Cu3NiPt2 (space group P-3m1), ε_biax = -1% in the (0001) plane / GGA-PBE / lattice parameter a: 2.664 Å / unit-cell edge length c: 12.84 Å / crystallographic density D_x: 13.46 g cm⁻³ / average nearest-neighbour interatomic distance: 2.602 Å / smallest first-neighbour distance of nickel: 2.657 Å / longest Ni–neighbour distance in the first coordination sphere: 2.664 Å
ScBiSTe2 (space group R3m) / HSE / calculated energy band gap: 0.8 eV
BiNaSeTe (space group R3m) / r²SCAN (remark: doubtful: it includes the strain energy of another functional's geometry) / formation enthalpy: -0.7 eV/atom
CdO (space group F-43m) / GGA-PBEsol / mean atomic volume: 16 Å3/atom [measured: CdO (Fm-3m): volume = 12.94 Å³/atom (diffraction)]
InPd2Sr2 (space group C2/c), (100) biaxial strain, ε_∥ = +4.5%, ε_⊥ = 0 / LDA / density of electronic states g(E) within roughly 0.2 eV on either side of the Fermi level: 0.492 states/eV per atom
FeCo3 (space group P-3m1) / PET-OMat-S (machine-learned potential) / mean atomic volume: 11 Å3/atom
Nb2Ta2TiN5 (space group C2/m) / GGA-PBE / density of electronic states g(E) within roughly 0.2 eV on either side of the Fermi level: 0.362 states/eV per atom
MgLa2BiO6 (space group R-3) / GGA-PBE / density of electronic states g(E) within roughly 0.2 eV on either side of the Fermi level: 0.443 states/eV per atom
zinc-blende GaP (space group F-43m), +1% uniaxial strain along [110] / PET-OMat-S (machine-learned potential) (remark: without LO-TO splitting) / highest phonon wavenumber at q = 0 (without LO–TO splitting): 345 1/cm [measured: unstrained GaP (F-43m): highest zone-centre phonon = 364.8 cm⁻¹ (far-infrared ellipsometry)]
SbVSe4 (space group P-6m2) / MS2 (remark: doubtful: it includes the strain energy of another functional's geometry) / formation enthalpy: -0.3 eV/atom
Hf2GeSiO8 (space group Pmmm) / GGA-PBEsol / mean atomic volume: 11 Å3/atom
filled skutterudite Fe4LaP12, -0.8% uniaxial deformation along [111] / PW91 / density of electronic states g(E) within roughly 0.4 eV on either side of the Fermi level: 0.308 states/eV per atom
Co3Ir (space group Pm-3m) / PW91 / magnetic moment per atom: 1.0 μB/atom
InScSi2O7 (space group C2), ε_biax = +1% in the (001) plane / GGA-PBEsol / mean atomic volume: 12 Å3/atom
Ga2InAs3 (space group P6_3mc) / PET-OMat-S (machine-learned potential) / G_Hill: 31.54 GPa / polycrystalline Young's modulus (Hill): 79.22 GPa / second-order elastic constant C11: 98.26 GPa / second-order elastic constant C12: 38.20 GPa / second-order elastic constant C13: 23.64 GPa / second-order elastic constant C33: 119.6 GPa
ordered Sn0.25Ge0.625Si0.125 (space group P3m1), +0.75% uniaxial deformation along [0001] / GGA-PBEsol / mean atomic volume: 25 Å3/atom
TaTiO4 (space group P-4m2) / GGA-PBE (remark: doubtful: it includes the strain energy of another functional's geometry) / formation enthalpy: -2.7 eV/atom
Si7C3Ge4 (space group R3m), -1% biaxial strain in the (0001) plane / LDA / calculated energy band gap: 0.0 eV
SnHfSi2O8 (space group Immm) / HSE03 / calculated E_g^dir: 4.202 eV
WTaCN (space group P31m), with the lattice vectors of TaNbCN / GGA-PBEsol / average nearest-neighbour interatomic distance: 2.214 Å / average distance from the W site to its 6 nearest neighbors: 2.197 Å
Pd6FeCr (space group I4mm) / GGA-PBEsol / density of electronic states g(E) within roughly 0.2 eV on either side of the Fermi level: 1.000 states/eV per atom / spin polarization P close to the Fermi level: 23.24 % / maximum spin magnetic moment on a single atom: 3.169 μB
W3MoO12 (space group Pmm2) / RPBE (remark: doubtful: it includes the strain energy of another functional's geometry) / formation enthalpy: -2.0 eV/atom
TaW (space group Cmmm) / EAM (force field) / compression modulus: 248 GPa
ZrSi5C6 (space group P31m) / GGA-PBE / electron effective mass: 0.59 mₑ
Pb4Mn4Ca3 (space group I-42m) / GGA-PBE / calculated E_g sampled on the k-grid (possibly larger than the full-zone gap, set to 0 when less than 0.1 eV): 0.00 eV
RbAu3PI (space group P3m1) / GGA-PBEsol / mean atomic volume: 31 Å3/atom
Zn2Co5SmEu (space group R-3m) / PBE+U / mean atomic volume: 16 Å3/atom
CuZnCa8O10 (space group R-3m) / MACE-MPA-0 (machine-learned potential) / frequency of the lowest Γ-point optical mode (negative values denote imaginary frequencies): -64.68 1/cm
SnSi5C3Ge3 (space group Cm) / GGA-PBEsol / mean atomic volume: 16 Å3/atom
TaNiGeSi (space group Pmn21), on the lattice of HfNiGeSi / GGA-PBE / density of electronic states g(E) within roughly 0.2 eV on either side of the Fermi level: 0.631 states/eV per atom
Sn2GeSiO8 (space group Cmmm) / GGA-PBEsol (remark: doubtful: the differences between the cells may be largely numerical noise or rounding) / electron effective mass: 0.23 mₑ
Zr2LaNaO6 (space group Imm2) / HSE / calculated E_g^dir: 5.440 eV